Band gap: calculated and measured

marcasite-type OsP2
- expt.: 1.2 eV (optical gap, at 300 K, by optical reflectance, on a polycrystal)
- expt.: 1.13 eV (powder, 298 K, diffuse reflectance)
- calculated, PBEsol: 0.78 eV
- calculated, PBE0: 2.12 eV
- calculated, GW (G0W0 from PBE): 0.92 eV
- calculated, GW (G0W0 from LDA): 0.59 eV
- calculated, GW (G0W0 from PBEsol): 1.01 eV

U2Co3Si5 (Ibam)
- expt.: 0 eV (a metal, no gap)
- calculated, r2SCAN: 0.00 eV

Sr2ZnSn2OS6 (P-421m)
- expt.: 3.52 eV
- calculated, PBE: 1.88 eV
- calculated, PBEsol: 1.86 eV
- calculated, PBE0: 3.88 eV
- calculated, r2SCAN: 2.45 eV
- calculated, LDA: 1.82 eV

zircon-type ScVO4 (I41/amd)
- expt.: 3.49 eV (optical gap, 77 K, lowest band of the luminescence excitation spectrum)
- calculated, r2SCAN: 3.02 eV
- calculated, GW (G0W0 from r²SCAN): 4.68 eV
- calculated, LDA: 2.58 eV
- calculated, GW (G0W0 from PBE): 4.57 eV
- calculated, PBEsol: 2.58 eV

α-NiS (P63/mmc)
- expt.: 0.15 eV (hexagonal NiAs-type, low-temperature phase, single crystal, optical reflectivity)
- calculated, LDA: 0.00 eV
- calculated, HSE06: 2.16 eV
- calculated, r2SCAN: 0.67 eV
- calculated, PBEsol: 0.00 eV
- calculated, PBE0: 2.88 eV

zircon-type DyVO4
- expt.: 3.72 eV (powder, diffuse reflectance)
- calculated, HSEsol: 3.70 eV
- calculated, r²SCAN+SOC: 0.28 eV
- calculated, optB86b-vdW+U: 3.24 eV
- calculated, HSE06: 3.90 eV
- calculated, r2SCAN: 0.69 eV

A15 W3Si
- expt.: 0 eV (A15, a metal, no gap)
- calculated, PBE: 0.00 eV
- calculated, HSE06: 0.00 eV
- calculated, rev-vdW-DF2: 0.00 eV
- calculated, r2SCAN: 0.00 eV
- calculated, PBEsol: 0.00 eV

SrZn2N2 (P-3m1)
- expt.: 1.6 eV (powder)
- calculated, HSE06 with spin-orbit coupling: 1.65 eV
- calculated, GW (G0W0 from PBE): 0.73 eV
- calculated, LDA: 0.53 eV
- calculated, PBEsol: 0.57 eV
- calculated, PBE: 0.48 eV

beta-white P
- expt.: 1.9 eV (fibrous red phosphorus)
- calculated, LDA: 2.80 eV
- calculated, an optimally tuned hybrid: 4.64 eV
- calculated, HSE06: 3.77 eV
- calculated, r²SCAN+D3(BJ): 3.20 eV
- calculated, r²SCAN+D3(BJ)-ATM: 3.26 eV

D019 Ni3Sn
- expt.: 0 eV (a metal, no gap)
- calculated, r2SCAN: 0.00 eV
- calculated, vdW-DF3-opt1: 0.00 eV
- calculated, PBE: 0.00 eV
- calculated, HSE06: 0.00 eV
- calculated, PW91: 0.00 eV

thiospinel Ni2CoS4 (Fd-3m)
- expt.: 0 eV (spinel, metallic, no gap)
- calculated, HSE06: 0.00 eV
- calculated, PBE: 0.00 eV
- calculated, r2SCAN: 0.00 eV

Na3Sb (P63/mmc)
- expt.: 1.1 eV (α)
- calculated, HSE06+D3: 1.29 eV

CuCo2S4 (Fd-3m)
- expt.: 0 eV (a metal, no gap)
- calculated, LDA: 0.00 eV
- calculated, PBE: 0.00 eV
- calculated, PBEsol: 0.00 eV
- calculated, MS2: 0.00 eV
- calculated, HSE06: 0.00 eV

SrTiN2 (P4/nmm)
- expt.: 1.63 eV (polycrystal, optical absorption edge)
- calculated, GW (G0W0 from r²SCAN): 2.06 eV
- calculated, mBJ: 1.61 eV
- calculated, r2SCAN: 1.18 eV
- calculated, HSE06: 1.96 eV
- calculated, PBE: 0.81 eV

Sr3Ti2O5F4 (I4/mmm)
- expt.: 3.51 eV (powder, 295 K, diffuse reflectance)
- calculated, HSE06: 3.09 eV
- calculated, GW (G0W0 from r²SCAN): 3.52 eV
- calculated, r2SCAN: 2.02 eV

Ca2Al3Si4 (Cmc21)
- expt.: 0 eV (a metal, no gap)
- calculated, r2SCAN: 0.00 eV